Simulation summary

formula	symmetry	case	functional	volume [Å³ per atom]	experimental value
La2Cu2PbSn	P-6m2, hexagonal	-	r²SCAN+D3(BJ)	25.0	-
Ba3Ge2Si2	Immm	+2.25% biaxial strain in the (001) plane	GGA-PBEsol	29.4	-
LaYTi2O6	P4/mmm, tetragonal	-	GGA-PBEsol	11.6	-
Ni3Sn4	C2/m	-2.4% uniaxial strain along [100]	r2SCAN meta-GGA	17.5	unstrained Ni3Sn4 (C2/m): volume = 17.86 Å³/atom (diffraction)
Pt5CuP	P4/mmm	-2.4% uniaxial strain along [100]	PET-MAD-S 1.6 (machine-learned potential)	14.7	-
Zr6RuSe	P-1, triclinic	-	HSE06 hybrid DFT	21.7	-
scheelite strontium tungstate	-	uniaxial [110] strain of +1.5%	HSE06 hybrid DFT	15.0	-
RbLiZnS2	I-4m2, tetragonal	-	HSE06 hybrid DFT	22.0	-
MnO3Cl	Cmc21, orthorhombic	under 2 GPa pressure	DFT-LDA	13.5	-
magnesium cyanamide	R-3m, rhombohedral	uniaxial [0001] strain of -3%	rev-vdW-DF2	10.8	-
PbBi2Te2Se2	P2/m, monoclinic	-	rev-vdW-DF2	32.0	-
Fr2ZnCdAs2	P-6m2, hexagonal	(0001) biaxial strain, ε = +1.5%	r2SCAN meta-GGA	35.1	-
4H-silver	P63/mmc, hexagonal	uniaxial [11-20] strain of +2%	GGA-PBEsol	16.7	unstrained Ag (P63/mmc): volume = 18.04 Å³/atom (diffraction)
ZrWN2	P-6, hexagonal	-	GGA-PBEsol	11.6	-
GaAl3P2As2	Cmm2, orthorhombic	-	r2SCAN meta-GGA	21.6	-
Sc2AlGaN4	Pm, monoclinic	under 20 GPa pressure	GGA-PBEsol	10.8	-